First-principles data

r2SCAN meta-GGA gives CCrMoSi [R3m, no. 160] an average volume per atom of 11.7 A^3/atom.
PBE+D3(BJ) predicts that O4Sn3Zn [Pmm2, no. 25] has an average volume per atom of 17.4 A^3/atom.
RPBE gives ordered Sn0.5Ge0.5O2 [Cmmm, no. 65] an average volume per atom of 11.4 A^3/atom.
DFT (PBEsol) predicts that ZrPtNi2Si4 [Pm] (at 8 GPa) has an average volume per atom of 13.2 A^3/atom.
PET-OMAD-S (machine-learned potential) predicts that HfTi3Si4 [Pm] (Pm order with 40% unlike pairs) has an average volume per atom of 15.1 A^3/atom.
vdW-DF-cx gives HfZrSe4 [C2/m] an average volume per atom of 24.8 A^3/atom.
DFT (PBE) gives CaFe2Se4 [Fd-3m, no. 227] (remark: not the ground state) an average volume per atom of 22.2 A^3/atom.
TPSS predicts that CuPt-type In0.5Ga0.5P has an average volume per atom of 23.4 A^3/atom.
DFT (PBEsol) predicts that AlCu2InTe4 [I-4, no. 82] has an average volume per atom of 28.2 A^3/atom.
SevenNet-l3i5 (machine-learned potential) predicts that KLaRu2O6 [P4/mmm] has an average volume per atom of 12.7 A^3/atom.
PET-MAD-S 1.6 (machine-learned potential) gives hexagonal close-packed osmium (at a pressure of 7.5 GPa) an average volume per atom of 13.8 A^3/atom. Measurements on Os (P63/mmc) at ambient pressure find a volume of 13.98 Å³/atom (diffraction).
DFT (PBE) gives Ca2FeMoSb4 [P-4m2, no. 115] (at a pressure of 6 GPa) an average volume per atom of 22.4 A^3/atom.
rVV10 gives ordered Sn0.5Ge0.5Te [P4mm, no. 99] an average volume per atom of 31.9 A^3/atom.
DFT (PBEsol) gives body-centered cubic niobium an average volume per atom of 17.4 A^3/atom. When it is measured, the volume is 18.56 Å³/atom (diffraction).
WC gives L12 FePt3 [Pm-3m, no. 221] (remark: not the ground state) an average volume per atom of 14.5 A^3/atom. Experiment gives it a volume of 14.42 Å³/atom (diffraction).
Tersoff (force field) predicts that CSi7 [Pm, no. 6] ([100] axis strained uniaxially by -3%) has an average volume per atom of 16.7 A^3/atom.
PET-MAD-S 1.6+D3(BJ) (machine-learned potential) gives chalcopyrite silver gallium selenide ((001) biaxial strain, ε = +1.5%) an average volume per atom of 24.5 A^3/atom. As measured, unstrained AgGaSe2 (I-42d) has a volume of 24.26 Å³/atom (diffraction).
DFT (PBE) predicts that GeSiW [Cm, no. 8] has an average volume per atom of 14.6 A^3/atom.
DFT (PBEsol) gives ordered Ti0.5Hf0.5C [P63mc, no. 186] an average volume per atom of 12.6 A^3/atom.
PET-MAD-S 1.6 (machine-learned potential) gives AlO4ScZn [R3m, no. 160] ((0001) biaxial strain, ε = -3%) an average volume per atom of 10.4 A^3/atom.
DFT-LDA predicts that AsGaN4Sc2 [Pm, no. 6] has an average volume per atom of 12.8 A^3/atom.
DFT (PBEsol) predicts that C5NbTa2Ti2 [R3m, no. 160] has an average volume per atom of 10.6 A^3/atom.
DFT (PBEsol) predicts that CaCu5 [P6/mmm, no. 191] has an average volume per atom of 14.5 A^3/atom.
DFT (PBEsol) gives O4SnTi [Pnc2, no. 30] ([010] axis strained uniaxially by -2.4%) an average volume per atom of 11.2 A^3/atom.